Calculated properties

Q: What does PBEsol0 give for monoclinic ordered In0.25Al0.75N (No. 6) (at the lattice parameters of InGa3N4)?
A: The calculated lowest direct bandgap is 3.469 eV.

Q: What does PBE0@PBE give for orthorhombic YAgSTe (No. 25) (biaxially strained by +2% in the (001) plane, cell otherwise fixed)?
A: The calculated lowest direct bandgap is 2.112 eV.

Task: estimate the hybrid DFT (HSE06) result for monoclinic ZrGeSiO6 (No. 3).
Answer: calculated lowest direct bandgap 6.431 eV

Q: What does GW (G0W0@PBE) give for monoclinic AuInCl4 (No. 12) (at p = 2 GPa)?
A: The calculated lowest direct bandgap is 2.547 eV.

Q: What does GFN1-xTB (tight binding) give for willemite-II silicon nitride (No. 220) (biaxially strained by +3% in the (001) plane)?
A: The calculated lowest direct bandgap is 4.484 eV.
As measured, unstrained Si3N4 (cubic spinel, Fd-3m) has a band gap of 4.8 eV (powder, soft X-ray absorption and emission spectroscopy).

Q: What does hybrid DFT (HSE06) give for a 2D slab of arsenic (ε_yy = +3%, other strain components zero, y in-plane and ⊥ shortest lattice vector)?
A: The calculated lowest direct bandgap is 0.923 eV.

Task: estimate the HSE06@PBE result for hexagonal zinc selenide.
Answer: calculated lowest direct bandgap 2.165 eV
In the lab, it shows a band gap of 2.8 eV (wurtzite, 300 K, direct).

Q: What does MS2 give for cristobalite-type aluminum phosphate (No. 82)?
A: The calculated lowest direct bandgap is 6.088 eV.

Q: What does GW (G0W0@LDA) give for trigonal ordered Si0.5Ge0.5 (No. 156) (biaxially strained by +2% in the (10-10) plane, cell otherwise fixed)?
A: The calculated lowest direct bandgap is 1.021 eV.

Task: estimate the HSE06@PBE result for orthorhombic Si3N2O3 (No. 36).
Answer: calculated lowest direct bandgap 4.854 eV

Q: What does rev-vdW-DF2 give for trigonal ScGe2SbTe5 (No. 156) ([11-20] axis strained by +3.6%, remaining dimensions unchanged)?
A: The calculated lowest direct bandgap is 0.413 eV.

Q: What does GW (G0W0@PBE) give for LiNbO2 (P63/mmc)?
A: The calculated lowest direct bandgap is 2.450 eV.